[SevenNet-l3i5 (machine-learned potential)] SC16 GaAs [Pa-3], +3% uniaxial strain along [001]: volume = 22.2 Å³/atom; vs experimental value: unstrained GaAs (F-43m): volume 22.59 Å³/atom (diffraction)
[DFT (r2SCAN)] InAl3P3As [Amm2], at 1 GPa: volume = 22.0 Å³/atom
[BLYP] tetragonal CuGa3P2Te2 [P-4m2]: calculated Eg (direct) = 0.257 eV
[GFN1-xTB (tight binding)] InGaP2 [Cmmm], at 3 GPa: volume = 24.4 Å³/atom
[DFT (PBEsol)] rhombohedral TiV2MoS6 [R3]: E_f = -1.05 eV per atom
[DFT (PBEsol)] hexagonal Cd2MnS3 [P6_3mc] (remark: not the ground state): E_f = -0.56 eV per atom
[PBEsol0] InAl2As3 [Pmn21]: calculated Eg (direct) = 2.178 eV
[SevenNet-l3i5 (machine-learned potential)] CuAl2-type Ta2Ni, -1% biaxial strain in the (100) plane (remark: without LO-TO splitting): top zone-centre optical mode = 320 cm⁻¹
[PET-OMat-S (machine-learned potential)] cubic TaCoCu4 [F-43m]: volume = 12.5 Å³/atom
[WC] cubic CaLaCuGa [F-43m]: D(E) averaged from about 0.2 eV below to about 0.2 eV above EF = 0.698 states/eV per atom, Fermi velocity averaged over the Fermi surface = 4.321 10⁵ m/s
[DFT (r2SCAN)] Cs2KRbAgAuP2 [P1]: E_f = -0.50 eV per atom
[DFT (r2SCAN)] Rb2PdH6 [Fm-3m], +1.6% uniaxial strain along [110], other dimensions held: minimum optical phonon frequency ω_min at the Γ point (imaginary modes negative) = 73.56 cm⁻¹, average electronic part of the relative permittivity = 2.637, zero-frequency electronic refractive index (directional average) = 1.624